First-principles data

PBEsol gives a (112̄0)-oriented ordered Sc₀.₅Al₀.₅N surface (space group R3̄m, #166) (9.1 Å film) a surface energy γ of 2.8 J/m².
PBE predicts that a neutral phosphorus-on-selenium antisite defect (3-fold site) in a sheet of AgP₂BiSe₆ (30-atom cell, from the pure elements) has a defect formation enthalpy ΔHf of 1.1 eV.
PBEsol+U gives aluminum replacing manganese in H₄MnO₂Cl₂ (space group C2/m, #12) (1 in 4) (remark: not the ground state) a net spin magnetization integrated over the cell of 14 Bohr magnetons and a largest single-site spin moment (m_max) of 4.421 Bohr magnetons.
PET-OMAD-S (machine-learned potential) gives a (101̄1)-oriented lonsdaleite Ge surface (14.0 Å film, hydrogen-capped) a surface formation energy with respect to the bulk and H₂ molecules of 0.344 J/m².
PET-OMAD-S+D3(BJ) (machine-learned potential) predicts that Bi₂Sb₂SSe₅ (space group Pm, #6) has an incompressibility of 45 GPa.
PBE+D4 gives silver replacing magnesium (site 1 of 3) in Mg₃PAs (space group Pm, #6) (1 in 18) (remark: doubtful: it includes the strain energy of another functional's geometry) an energy of substitution of 1.4 eV.
PBEsol gives the (110) surface of MgZnO2 (space group P4/mmm) (6.4 Å film) an EA of 3.4 eV.
PBEsol predicts that a (001)-oriented RuO₂ surface (space group P4₂/mnm, #136) (7.7 Å film) has a work function of 4.4 eV. In experiments on RuO2 (P42/mnm), the work function is 4.9 eV.
PBEsol gives ordered NiGe₀.₂₅Si₀.₇₅ (space group Pm, #6) a calculated bandgap energy of 0.0 eV.
PBEsol predicts that zinc replacing aluminum in Ag₂GaAlO₄ (space group P3̄m1, #164) (1 in 4) (remark: doubtful: it includes the strain energy of another functional's geometry) has an energy of substitution of 5.2 eV.
LDA (VWN) predicts that a 2D slab of CdCl₂ (space group R3̄m, #166) (1 layer) has a calculated bandgap energy of 3.7 eV. Experiment gives bulk CdCl2 (R-3m) a band gap of 6.4 eV (single crystal, near-normal-incidence reflectance).
MACE-MPA-0 (machine-learned potential) gives Zr2SnGeSi2N8 (space group Pm) a Γ-point frequency of the computational cell's topmost phonon branch of 762.1 1/cm.
revPBE+D3(BJ) gives In₂BAlN₄ (space group I4̄, #82) a calculated bandgap energy of 1.5 eV.
PET-OMAD-S (machine-learned potential) gives a (0001)-oriented D019 Ti₃In surface (9.5 Å film) a surface energy γ of 1.7 J/m².
PBEsol gives a neutral magnesium vacancy in MgAl₂O₄ (space group Imma, #74) (28-atom cell) a mean outward NN displacement Δr around the defect of 0.075 Å and a maximum host-atom displacement of 0.091 Å.
LDA gives a (010)-oriented Pb₃Cd₂Se₅ surface (space group C2/m, #12) (9.0 Å film) (remark: doubtful: it includes the strain energy of another functional's geometry) a surface energy γ of 0.4 J/m².
r2SCAN gives fluorine replacing oxygen (site 2 of 3) in Pb₂ZrTiO₆ (space group I4mm, #107) (16.7% F) a net spin magnetization integrated over the cell of 0.991 Bohr magnetons and a largest single-site spin moment (m_max) of 0.776 Bohr magnetons.
PBEsol gives Cs2MnH3F3 (space group Fmm2) (remark: doubtful: the cell and its end members may not have kept one structure) an energy relative to the composition-weighted average of Cs₂MnF₆ and Cs₂MnH₆ in their Fm3̄m forms of -27.12 meV/atom.
PBE predicts that a (110)-oriented TaTiSi₄ surface (space group F222, #22) (8.3 Å film) has an electronic density of states near the Fermi level (within about 0.2 eV) of 0.537 states/eV per atom.
r2SCAN gives Ca substituting for Y in YH3O3 (space group P63) (1 in 4) (remark: doubtful: the moment doesn't fit the electron count, so bands are partly filled on this k-mesh) a calculated widest DOS gap near the Fermi level EF of 4.785 eV and a calculated occupied-unoccupied gap of 0.000 eV.
PBE gives a (010)-oriented Ga₂AlNP₂ surface (space group Cm, #8) (3.7 Å film) an ionisation energy of 5.8 eV.
AM05 predicts that a (110)-oriented cubic SbNa₃ surface (space group Fm3̄m, #225) (8.0 Å film) has a calculated bandgap energy of 0.0 eV. Experiment gives SbNa3 (hexagonal, P63/mmc) a band gap of 1.1 eV (n-type photocathode).
PBE predicts that cobalt replacing sodium in rock-salt NaF (space group Fm3̄m, #225) (1 in 16) has a net spin magnetization integrated over the cell of 2.031 Bohr magnetons and a largest single-site spin moment (m_max) of 1.847 Bohr magnetons.
PBE gives a (112̄0)-oriented delafossite PdCoO₂ surface (space group R3̄m, #166) (8.6 Å film) an electronic density of states near the Fermi level (within about 0.2 eV) of 0.516 states/eV per atom.
PBE predicts that a neutral gallium-on-aluminum antisite defect in InGa₂AlO₆ (space group R3, #146) (40-atom cell) has a mean outward NN displacement Δr around the defect of 0.059 Å and a maximum host-atom displacement of 0.073 Å.
PBE predicts that a (101̄0)-oriented HfN surface (space group P6₃/mmc, #194) (5.5 Å film) has a surface energy γ of 1.9 J/m².
PBEsol predicts that zirconium replacing hafnium (site 1 of 3) in Hf₅NbC₂N₄ (space group P3̄m1, #164) (20% Zr) has an electronic density of states near the Fermi level (within about 0.4 eV) of 0.296 states/eV per atom.
PET-OMat-S (machine-learned potential) predicts that Mn₃Sn (space group P6₃/mmc, #194) has an average volume per atom of 14 Å3/atom. Measurements on Mn3Sn (P63/mmc) find a volume of 15.77 Å³/atom (diffraction).
PBE gives a (100)-oriented TiNiSi₂ surface (space group Pmn2₁, #31) (3.8 Å film) a calculated bandgap energy of 0.0 eV.
vdW-DF predicts that Rb₂LiInCl₆ (space group R3̄m, #166) has an average volume per atom of 29 Å3/atom.
PBEsol predicts that MoGeSi (space group I4mm, #107) has an electronic density of states near the Fermi level (within about 0.4 eV) of 0.168 states/eV per atom.
PBEsol predicts that a neutral O interstitial in Ta2CuAl (space group Pmmm) (32-atom cell) has an electronic density of states near the Fermi level (within about 0.4 eV) of 0.509 states/eV per atom.